Calculations on HfNbO4 (space group I41md) with PET-OMat-S (machine-learned potential) yield a volume of 13 Å^3/atom. Calculations on wurtzite cadmium selenide (-1% (11-20) biaxial strain) with vdW-DF2 yield a volume of 32 Å^3/atom. Measurements on unstrained CdSe (P63mc) find a volume of 28.05 Å³/atom (diffraction). Calculations on BaGePRh2 (space group I4mm) with optB88-vdW yield a volume of 21 Å^3/atom. Calculations on Mo3Se12W (space group R-3) with GFN1-xTB (tight binding) yield a volume of 21 Å^3/atom. Calculations on Bi4MgO8 (space group P-1) (-1% (001) biaxial strain) with PET-OMAD-S+D3(BJ) (machine-learned potential) yield a volume of 14 Å^3/atom. With vdW-DF-cx, we obtain for Ag3CuTi2 (space group P-6m2) (+1.5% (11-20) biaxial strain) a volume of 16 Å^3/atom. Calculations on CdSnF6 (space group Fm-3m) with r2SCAN yield a volume of 18 Å^3/atom. In the lab, CdSnF6 (R-3) shows a volume of 15.06 Å³/atom (diffraction). Calculations on Cd2HgSeTe2 (space group Cm) with Stillinger-Weber (force field) yield a volume of 32 Å^3/atom. With WC, we obtain for SrLaZn3In (space group P3m1) a volume of 25 Å^3/atom. Calculations on Cd2Hg3Te5 (space group I-4m2) with Stillinger-Weber (force field) yield a volume of 34 Å^3/atom. Calculations on Ag2CaIn (space group Fm-3m) (at 1.5 gigapascals) with rSCAN yield a volume of 21 Å^3/atom. Calculations on Au4AgIn (space group C2/m) (+1.6% uniaxial strain along [001]) with PBEsol yield a volume of 18 Å^3/atom. With PET-MAD-S 1.6 (machine-learned potential), we obtain for orthorhombic calcium metagermanate perovskite a volume of 10 Å^3/atom. In experiments on CaGeO3 (Pnma), the volume is 10.32 Å³/atom (diffraction). With PBEsol, we obtain for Al3NbO7 (space group Cmcm) a volume of 12 Å^3/atom. With TM, we obtain for CsRbSe4Y2 (space group P-6m2) a volume of 31 Å^3/atom. Calculations on Cd4MgZnSe5Te (space group Cm) with HSE06 yield a volume of 29 Å^3/atom.